| Compound | Space group | Case | Method | Remark | Result | lab value |
|---|---|---|---|---|---|---|
| hexagonal CrTa2CN2 | #187 | constrained to the Ta2WCN2 lattice | PBEsol | doubtful | resistivity times mean free path, ρλ (along c) 69.61 10⁻¹⁶ Ω m² | - |
| monoclinic TiHf3O8 | #10 | pressure: 6 GPa | GLLB-SC | - | calculated band gap 4.59 eV | - |
| tetragonal TiZrPb2O6 | #99 | - | PBEsol | - | calculated band gap 2.37 eV | - |
| cubic CsCl | #221 | ε_biax = -4.5% in the (110) plane, all other strains zero | AM05 | - | lowest optical phonon at the zone centre (negative if imaginary) 96.92 cm⁻¹ | - |
| orthorhombic Zn5S2Se2Te | #44 | - | PBEsol | - | volume 22.1 Å³/atom | - |
| rhombohedral GaAlF6 | #148 | under biaxial strain of +0.75% in the (0001) plane | revTPSS | - | calculated band gap 5.99 eV | - |
| Ga2AlSb3 | Imm2 | -1% uniaxial strain along [100] | PBEsol | - | volume 28.7 Å³/atom | - |
| rhombohedral Ag | #166 | +3% axial strain in the [1-100] direction | PBEsol | - | volume 16.8 Å³/atom | unstrained Ag (Fm-3m): volume = 17.06 Å³/atom (diffraction) |
| orthorhombic PdTi3Si4 | #47 | pressure: 16 GPa | PBEsol | - | density of states within about 0.2 eV of the Fermi level 0.597 states/eV per atom | - |
| orthorhombic SnCo2Y6 | #71 | - | PBE | - | energy of formation -0.35 eV/atom | - |
| LaBiAl2O6 | P42/mcm | -2% biaxial strain in the (001) plane | r2SCAN | - | lattice constant a 5.216 Å; lattice constant c 7.757 Å; density 7.835 g/cm³; mean distance to the nearest neighbour 2.005 Å; shortest distance from Bi to its first shell of neighbours 2.484 Å; longest distance from Bi to its first shell of neighbours 2.884 Å | - |
| LaLuO3 | P3m1 | - | MACE-MPA-0 (machine-learned potential) | without LO-TO splitting | top optical phonon 504 cm-1 | - |
| tetragonal ZnSbAsO | #129 | - | LDA | - | density of states within about 0.2 eV of the Fermi level 0.122 states/eV per atom | - |
| rhombohedral MoTaCSi | #160 | under biaxial strain of +0.8% in the (0001) plane | PBEsol | - | density of states within about 0.2 eV of the Fermi level 0.793 states/eV per atom; mean Fermi velocity 3.793 10⁵ m/s; energy relative to the unstrained cell 1.219 meV/atom; mean in-plane stress, positive in tension 1.790 GPa | - |
| rhombohedral Ti2SrBaO6 | #160 | under biaxial strain of -2% in the (0001) plane | PBEsol | - | lowest optical phonon at the zone centre (negative if imaginary) 77.70 cm⁻¹; mean electronic relative permittivity 6.380; long-wavelength refractive index (mean over directions) 2.526 | Ba0.5Sr0.5TiO3 (alloy, Pm-3m): electronic permittivity = 5.48 (298 K, square of refractive index, film deposited at 50% OMR, refractive index squared), refractive index = 2.37 (film, at 600 nm, 298 K) |
| Al2BiAs | P-4m2 | - | PBE | - | energy of formation -0.15 eV/atom | - |